{"compound": "Ni (nickel)", "system": "ε_biax = -1.5% in the (111) plane, all other strains zero", "method": "MACE-MPA-0 (machine-learned potential)", "energy relative to the unstrained cell [meV/atom]": 8.500, "mean in-plane stress, positive in tension [GPa]": -8.698}
{"compound": "Si3CGe2", "space_group": "Cm", "method": "GGA-PBEsol", "density of states within about 0.4 eV of the Fermi level [states/eV per atom]": 0.152}
{"compound": "SnSiC₂", "space_group": "P6₃mc", "system": "uniaxial ε_[0001] = -1.5%, ε_⊥ = 0", "method": "GGA-PBEsol", "mean electronic relative permittivity": 8.329}
{"compound": "Li2Mn3TaO8", "space_group": "C2/m", "method": "GGA-PBE", "volume [Å³ per atom]": 11.1}
{"compound": "MgCdGa4O8", "space_group": "F-43m", "method": "GGA-PBEsol", "calculated band gap [eV]": 2.07}
{"compound": "SnSi₁₁", "space_group": "R3", "system": "+1.5% equibiaxial strain in (0001)", "method": "GFN1-xTB (tight binding)", "volume [Å³ per atom]": 23.1}
{"compound": "HgCdSTe", "space_group": "P3m1", "system": "uniaxial [112̄0] strain of +0.75%", "method": "GGA-PBEsol", "lattice constant a [Å]": 4.359, "lattice constant c [Å]": 7.162, "density [g/cm³]": 6.621, "mean distance to the nearest neighbour [Å]": 2.615, "shortest distance from S to its first shell of neighbours [Å]": 2.545, "longest distance from S to its first shell of neighbours [Å]": 2.610}
{"compound": "Ba₂PbTi₃O₉", "space_group": "P4/mmm", "method": "GGA-PBEsol", "density [g/cm³]": 6.894, "mean distance to the nearest neighbour [Å]": 2.134, "lattice constant a [Å]": 3.955, "lattice constant c [Å]": 11.85, "mean distance from the Pb site to its 12 nearest neighbours [Å]": 2.780}
{"compound": "Mg₂HfZrO₆", "space_group": "P4/mmm", "method": "LDA", "mean electron effective mass [electron masses]": 0.24}
{"compound": "GeSb₂SeTe₃", "space_group": "Imm2", "method": "LDA", "formation energy [eV per atom]": -0.05}
{"compound": "TaNbC₂", "space_group": "R3̄m", "method": "GGA-PBE", "density of states within about 0.2 eV of the Fermi level [states/eV per atom]": 0.369}
{"compound": "WMoS₄", "system": "2D sheet", "method": "GFN1-xTB (tight binding)", "remark": "without LO-TO splitting", "highest zone-center phonon frequency [cm⁻¹]": 433}
{"compound": "AuGaO₂", "space_group": "P6₃/mmc", "method": "GGA-PBEsol", "volume [Å³ per atom]": 12.0}
{"compound": "CuSbS₂ (copper antimony disulfide)", "space_group": "R3m", "method": "PET-OMAD-S (machine-learned potential)", "volume [Å³ per atom]": 21.3, "measured": "CuSbS2 (Pnma): volume = 20.69 Å³/atom (diffraction)"}
{"compound": "Ge6SSe2Te3", "space_group": "C2/m", "method": "GGA-PBEsol", "formation energy [eV per atom]": -0.15}
{"compound": "BaSrZr₂O₆", "space_group": "Amm2", "method": "GGA-PBEsol", "lattice constant a [Å]": 8.318, "lattice constant b [Å]": 5.884, "lattice constant c [Å]": 5.898, "density [g/cm³]": 5.792, "mean distance to the nearest neighbour [Å]": 2.212, "shortest distance from Ba to its first shell of neighbours [Å]": 2.900}